First-principles data

rhombohedral Sc2YTiO6 in R32, No. 155, external pressure of 5 GPa by DFT-PBE → volume 12.0 Å³/atom
VMo4 in Fmmm, -4.5% uniaxial strain along [100] by PET-OMAD-S (machine-learned potential) → volume 14.6 Å³/atom
orthorhombic SnPbO3 in Amm2, No. 38, biaxial ε∥ = +0.75%, (010) plane by DFT (LDA) (remark: without LO-TO splitting) → top optical phonon 628 cm-1
rhombohedral ZrSiCSn in R3m, No. 160 by rev-vdW-DF2 → energy of formation 0.18 eV/atom
trigonal ordered W0.5Mo0.5N in P-3m1, No. 164, under biaxial strain of +2.4% in the (10-10) plane, other dimensions fixed by MACE-MPA-0 (machine-learned potential) → energy relative to the unstrained cell 34.71 meV/atom, mean in-plane stress, positive in tension 21.48 GPa
orthorhombic CoFeB in Ima2, No. 46 by MACE-MPA-0 (machine-learned potential) → shear modulus (Hill average) 150.3 GPa, Young's modulus (Hill average) 372.9 GPa
bcc Na by revPBE → volume 38.3 Å³/atom; vs measured: volume = 37.71 Å³/atom (5 K, diffraction)
orthorhombic Sn2Cu3Ag3 in Pmm2, No. 25 by DFT-PBE → lattice constant a 4.561 Å, lattice constant b 5.933 Å, lattice constant c 5.074 Å, density 9.092 g/cm³, mean distance to the nearest neighbour 2.795 Å
rhombohedral PbMgSe2 in R3m, No. 160 by DFT-PBEsol → volume 31.6 Å³/atom
tetragonal Ru2CaP2 in I4/mmm, No. 139, in the CaFe2P2 lattice by DFT-PBEsol → theoretical band gap 0.00 eV
C15 Laves phase Pd2Ba by DFT (LDA) (remark: doubtful) → density of states within about 0.2 eV of the Fermi level 0.232 states/eV per atom
rhombohedral SnCdS3 in R3m, No. 160, -3% [1-100] uniaxial strain by PBE+D3(BJ) → density of states within about 0.2 eV of the Fermi level 0.254 states/eV per atom, energy relative to the unstrained cell 3.368 meV/atom, uniaxial stress, positive in tension -1.714 GPa
tetragonal PdCoFe2 in P4/mmm, No. 123, uniaxial ε_[100] = +1.6%, ε⊥ = 0 by DFT-PBE → mean distance to the nearest neighbour 2.527 Å, shortest distance from Fe to its first shell of neighbours 2.468 Å, longest distance from Fe to its first shell of neighbours 3.011 Å
tetragonal TiSnPb2O6 in I4mm, No. 107 by SevenNet-0 (machine-learned potential) → lowest optical phonon at the zone centre (negative if imaginary) -70.36 cm⁻¹
hexagonal WC in P-6m2, No. 187, biaxial ε∥ = +1.5%, (0001) plane by DFT-PBE → density of states within about 0.2 eV of the Fermi level 0.159 states/eV per atom, mean Fermi velocity 4.955 10⁵ m/s, energy relative to the unstrained cell 12.35 meV/atom, mean in-plane stress, positive in tension 12.16 GPa
rhombohedral Nb2Hf2C3N in R3m, No. 160 by DFT (LDA) → energy of formation -1.11 eV/atom
trigonal AlCuAu in P3m1, No. 156, external pressure of 9 GPa by DFT-PBEsol → volume 13.9 Å³/atom
tetragonal ordered Hf0.5Zr0.5O2 in P4/mmm, No. 123, external pressure of 4 GPa by DFT-PBE → theoretical smallest direct gap 3.406 eV
hexagonal GaAuSc in P6_3mc, No. 186 by PET-MAD-S 1.6 (machine-learned potential) → elastic constant C44 46.30 GPa, Poisson's ratio (Hill average) 0.308, longitudinal speed of sound in a polycrystal 3.944 km/s, transverse speed of sound in a polycrystal 2.079 km/s, elastic Debye temperature 261.8 K
orthorhombic WHfO5 in Pmc2_1, No. 26 by DFT-r2SCAN (remark: doubtful: it includes the strain energy of another functional's geometry) → energy of formation -2.82 eV/atom
cubic IrPtSi in F-43m, No. 216, in the PtNiSi lattice by DFT-PBE → density of states within about 0.2 eV of the Fermi level 0.277 states/eV per atom, mean Fermi velocity 10.86 10⁵ m/s
monoclinic SnGe4SiN8 in C2/m, No. 12, biaxial ε∥ = -1.2%, (010) plane by HSE06@PBE → theoretical smallest direct gap 2.674 eV
W4S3Se5 in P3m1, P3m1 order with 15% unlike pairs by HSE06@PBE → theoretical band gap 0.85 eV
orthorhombic InS in Pnnm, +1.5% shear strain between [100] and [001] by DFT-PBEsol → mean distance to the nearest neighbour 2.516 Å, shortest distance from S to its first shell of neighbours 2.516 Å, longest distance from S to its first shell of neighbours 2.576 Å
tetragonal Bi2O2Te in I4/mmm, No. 139 by DFT-PBE → volume 21.2 Å³/atom
Cu2Sb2Se5, sheet, -1% biaxial strain in its plane by WC → density of states within about 0.2 eV of the Fermi level 0.606 states/eV per atom
orthorhombic CsO3Cl in Pnma, No. 62 by DFT-PBEsol (remark: doubtful) → hole mass (harmonic mean over directions) 4.920 m_e
ordered In0.5Ga0.5Se, two-dimensional (2D) nanosheet, biaxial strain ε∥ = +2.4% by DFT-PBEsol → energy relative to the unstrained cell 8.230 meV/atom, mean in-plane stress, positive in tension 1.698 N/m
trigonal SnSi4C in P3m1, No. 156, biaxial ε∥ = +1.6%, (0001) plane by DFT (LDA) → density of states within about 0.2 eV of the Fermi level 0.153 states/eV per atom
orthorhombic Rb2Ge2Cl3I3 in Pmmm, No. 47 by LAK (remark: doubtful: the gap is so narrow that the bands may be inverted) → mean electron mass 0.07 m_e
rhombohedral Na2F3 in R-3c, No. 167 by WC (remark: doubtful: it relaxed to a cell whose proportions differ from the given one's by over 8%) → volume 14.9 Å³/atom
tetragonal Sn2Cs2Cl3Br3 in P4mm, No. 99, +0.8% [100] uniaxial strain by SevenNet-l3i5 (machine-learned potential) → volume 38.5 Å³/atom